DFT results

Zr3Ru (Immm) / r2SCAN meta-GGA / absorption cross section per unit volume of a small sphere in water from 400 to 700 nm: 13 μm²/μm³ / absorption cross section per unit volume of a small sphere in water from 700 to 1350 nm: 4.3 μm²/μm³
C16H12FIO2S (P-1) / r2SCAN+rVV10 / computed smallest direct band-gap energy Eg,dir: 3.51 eV / computed band gap including spin-orbit coupling: 3.50 eV
CaWN3 (C2/m) / r2SCAN meta-GGA / effective mass of holes at 2° to the c-axis: 0.47 m_e / b-axis hole effective mass: 3.6 m_e / effective hole mass along a direction tilted 2° from the normal to the b–c plane: 5.0 m_e
AlPd8Te2 (C2/m) / r2SCAN meta-GGA / Drude plasma frequency: 3.61 eV / r.m.s. Fermi speed: 4.82 ×10⁵ m/s / product of resistivity and mean free path: 19.3 ×10⁻¹⁶ Ω m² / minimum plasma frequency: 3.12 eV / plasma frequency along the direction where it is highest: 3.85 eV / electrical resistivity times electron mean free path (ρ·λ) for transport along the best axis: 17.2 ×10⁻¹⁶ Ω m²
PdBiCsF6 (Cm) / r2SCAN meta-GGA / electron effective mass mn* (density of states): 1.9 m_e / conduction band effective density of states Nc at room temperature: 6.7e+19 cm^-3 / spacing of the two lowest CBs: 2.38 eV / mh*: 3.6 m_e / hole density-of-states effective mass: 3.4 m_e / effective density of states at the valence band edge at room temperature: 1.6e+20 cm^-3
Ag3PtPd12 (P4/mmm) / r2SCAN meta-GGA / electronic density of states at the Fermi level N(EF): 1.01 per eV per atom
Sn3Ga2Y3 (Cmcm) / r2SCAN meta-GGA / minimum gallium–tin bond distance d_min: 2.88 Å / Sn–Sn nearest-neighbor distance: 2.90 Å / minimum yttrium–gallium bond distance d_min: 2.91 Å / minimum yttrium–tin bond distance d_min: 3.05 Å
Ga4EuBaO8 (Imm2) / r2SCAN meta-GGA / electronic density of states at the Fermi level N(EF): 0.28 per eV per atom
BaLa2Mg2In2 (R-3m) / r2SCAN meta-GGA / Vzz at the In nucleus: -1.17 ×10²¹ V/m² / EFG asymmetry (In): 0.00 / magnitude of e²qQ/h at the In site: 21.9 MHz / max. NQR freq. (In): 3.65 MHz
Ba2Au5Ga5 (Amm2) / r2SCAN meta-GGA / average Ba Bader charge: 1.34 e / average Au Bader charge: -0.89 e / average Ga Bader charge: 0.35 e
AgY2La (P4/mmm) / r2SCAN meta-GGA / La 5d partial density of states at the Fermi level per eV per La atom: 1.33 / La 4f partial density of states at the Fermi level per eV per La atom: 0.13 / Y 4d partial density of states at the Fermi level per eV per Y atom: 1.24 / Ag 4d partial density of states at the Fermi level per eV per Ag atom: 0.11
SnScLiF6 (P312) / HSE06 hybrid DFT / computed smallest direct band-gap energy Eg,dir: 5.84 eV / computed band gap including spin-orbit coupling: 5.62 eV / computed smallest direct gap including spin–orbit coupling (SOC): 5.78 eV
Cd2SiF8 (C2/m) / r2SCAN shifted to the HSE06 gap / direct absorption edge (α = 1 μm⁻¹): 6.93 eV / computed absorption threshold measured from the band-gap energy: 0.79 eV / direct absorption edge (α = 10 μm⁻¹): 7.57 eV / direct optical absorption coefficient α at λ = 589 nm: 0.00 per μm / maximum theoretical PV efficiency for a 0.5-micrometer-thick absorber (direct absorption only): 0.0 %
CuYbPbSe3 (Pnma) / r2SCAN meta-GGA / mean Pb Bader volume: 24.9 Å3 / mean Yb Bader volume: 15.2 Å3 / mean Cu Bader volume: 14.0 Å3 / mean Se Bader volume: 30.4 Å3
SnFeLa3 (P4mm) / r2SCAN meta-GGA / density of states at the Fermi energy including spin-orbit interaction: 0.49 per eV per atom
AlAgY (P-62m) / r2SCAN meta-GGA / minimum silver–aluminum bond distance d_min: 2.71 Å / minimum yttrium–silver bond distance d_min: 3.00 Å
Sr2Pt3AgIn4 (P-4m2) / r2SCAN meta-GGA / mean Sr Bader volume: 19.9 Å3 / mean Pt Bader volume: 29.9 Å3 / mean Ag Bader volume: 23.2 Å3 / mean In Bader volume: 21.4 Å3
Au2CaSb2 (P21/m) / r2SCAN+rVV10 / Vzz at the Ca nucleus: -0.74 ×10²¹ V/m² / EFG asymmetry (Ca): 0.97 / magnitude of e²qQ/h at the Ca site: 0.733 MHz / max. NQR freq. (Ca): 0.141 MHz
Sn2YNaCl8 (P2/m) / r2SCAN+rVV10 / mean Na Bader volume: 9.4 Å3 / mean Y Bader volume: 14.0 Å3 / mean Sn Bader volume: 22.4 Å3 / mean Cl Bader volume: 33.9 Å3
Cr3Ga (P4/mmm) / r2SCAN meta-GGA / volume per atom: 13.6 A^3/atom; vs experiment: Cr3Ga (Pm-3n): volume 12.58 Å³/atom (diffraction)
Ti2Pd2Sn (R-3m) / r2SCAN meta-GGA / unscreened free-electron (Drude) plasma energy: 2.82 eV / minimum principal-axis bare plasma energy ħω_p,min: 2.33 eV / lowest-energy plasmon: 13.56 eV / αs (opaque sample): 46 % / T_vis of a 10 nm film: 19 % / width of the photon-energy range with hyperbolic dispersion: 0.00 eV
TaNbO5 (Pnma) / r2SCAN meta-GGA / single-crystal elastic constant C44: 57.8 GPa / single-crystal elastic constant C55: 35.5 GPa / single-crystal elastic constant C66: 31.1 GPa
NaAlSiS4 (Cmcm) / r2SCAN shifted to the HSE06 gap / refractive index for 589 nm light polarised parallel to the a-axis: 2.05 / refractive index for 589 nm light polarised parallel to the b-axis: 2.15 / refractive index n in the crystallographic c direction at λ = 589 nm: 2.15
Ti4Mn3Al (P4/mmm) / r2SCAN + SOC / spin magnetization: 0.17 T